{"compound": "Fe₂TaZr", "space_group": "No. 123", "method": "DFT (r2SCAN)", "average volume per atom [Å³ per atom]": 15.3}
{"compound": "ZnCdMg₂O₄", "space_group": "No. 38", "method": "DFT (r2SCAN)", "average volume per atom [Å³ per atom]": 12.9}
{"compound": "Sn2Si3Ge3", "space_group": "Cm", "method": "PET-OMat-S (machine-learned potential)", "average volume per atom [Å³ per atom]": 25.3}
{"compound": "Sc4PSe3", "space_group": "Pm-3m", "system": "-2% biaxial strain in the (111) plane", "method": "DFT-PBEsol", "average volume per atom [Å³ per atom]": 18.8}
{"compound": "TiVO4", "space_group": "Pnc2", "method": "hybrid DFT (HSE06)", "average volume per atom [Å³ per atom]": 9.8}
{"compound": "Ga₂ZnMgBa", "space_group": "No. 22", "method": "DFT-PBEsol", "average volume per atom [Å³ per atom]": 23.0}
{"compound": "AlSc₄AgSe₈", "space_group": "No. 111", "method": "SevenNet-l3i5 (machine-learned potential)", "average volume per atom [Å³ per atom]": 30.7}
{"compound": "NbMoV4", "space_group": "I-4m2", "method": "DFT-PBEsol", "average volume per atom [Å³ per atom]": 14.3}
{"compound": "ZnTiZr₄", "space_group": "No. 123", "method": "PET-OMat-S (machine-learned potential)", "average volume per atom [Å³ per atom]": 20.8}
{"compound": "Ti3CoIr2Al6", "space_group": "Cmmm", "system": "at 15 GPa", "method": "DFT (r2SCAN)", "average volume per atom [Å³ per atom]": 13.4}
{"compound": "Ga₅NAs₄", "space_group": "No. 44", "method": "DFT (r2SCAN)", "average volume per atom [Å³ per atom]": 20.0}
{"compound": "Cd₃Be₃S₅Se", "space_group": "No. 156", "method": "DFT-PBEsol", "average volume per atom [Å³ per atom]": 19.6}
{"compound": "Sn₄Pd₄SrBa", "space_group": "No. 2", "method": "BEEF-vdW", "average volume per atom [Å³ per atom]": 25.8}
{"compound": "Pd₃PtSr₂", "space_group": "No. 166", "system": "-1.6% biaxial strain in the (10-10) plane", "method": "hybrid DFT (HSE06)", "average volume per atom [Å³ per atom]": 19.9}
{"compound": "Zn₂Hg₂CdTe₅", "space_group": "No. 44", "method": "Stillinger-Weber (force field)", "average volume per atom [Å³ per atom]": 31.5}
{"compound": "YTi2InC", "space_group": "P4/mmm", "method": "rev-vdW-DF2", "average volume per atom [Å³ per atom]": 17.7}
{"compound": "HfCo₂Si₂", "space_group": "No. 139", "system": "-1.5% biaxial strain in the (100) plane", "method": "hybrid DFT (HSE06)", "average volume per atom [Å³ per atom]": 12.7}
{"compound": "Pt₃Mg₂Ca", "space_group": "No. 123", "method": "HSE12", "average volume per atom [Å³ per atom]": 16.9}
{"compound": "KGeSb", "space_group": "No. 156", "method": "PBE0", "average volume per atom [Å³ per atom]": 32.1}
{"compound": "Ni₂CoAu₃O₆", "space_group": "No. 12", "method": "DFT-PBEsol", "remark": "not the ground state", "average volume per atom [Å³ per atom]": 11.0}
{"compound": "L21 Cu₂MnSb", "method": "SevenNet-l3i5 (machine-learned potential)", "average volume per atom [Å³ per atom]": 15.6}
{"compound": "Ga₂Cu₂CaLa", "space_group": "No. 164", "method": "vdW-DF3-opt1", "average volume per atom [Å³ per atom]": 20.7}
{"compound": "SrLiP", "space_group": "No. 187", "method": "sX-LDA", "average volume per atom [Å³ per atom]": 21.4}
{"compound": "Zn₃HgCdTe₅", "space_group": "No. 44", "method": "DFT (r2SCAN)", "average volume per atom [Å³ per atom]": 31.2}
{"compound": "hcp Ag", "space_group": "P63/mmc", "method": "PET-OMAD-S (machine-learned potential)", "average volume per atom [Å³ per atom]": 16.6, "measured": "volume 17.81 Å³/atom (diffraction)"}
{"compound": "Sr2ZnSi3", "space_group": "Cm", "method": "DFT-PBEsol", "average volume per atom [Å³ per atom]": 21.7}
{"compound": "ZnPt₂Mo", "space_group": "No. 123", "method": "PET-OMat-S (machine-learned potential)", "average volume per atom [Å³ per atom]": 15.0}
{"compound": "Mo₃Ta₂", "space_group": "No. 69", "method": "r2SCAN+SOC", "average volume per atom [Å³ per atom]": 16.5}
{"compound": "Sc2Zn3Ge", "space_group": "R-3m", "method": "MACE-MPA-0 (machine-learned potential)", "average volume per atom [Å³ per atom]": 16.9}
{"compound": "Nowotny–Juza lithium zinc nitride", "method": "PET-OMat-S+D3(BJ) (machine-learned potential)", "average volume per atom [Å³ per atom]": 9.5, "measured": "volume 9.67 Å³/atom (diffraction)"}
{"compound": "SnSeS₄", "space_group": "No. 10", "method": "optB88-vdW", "average volume per atom [Å³ per atom]": 22.5}
{"compound": "Ga₅PAs₃Sb", "space_group": "No. 160", "system": "+1.5% uniaxial strain along [11-20]", "method": "DFT (r2SCAN)", "average volume per atom [Å³ per atom]": 23.6}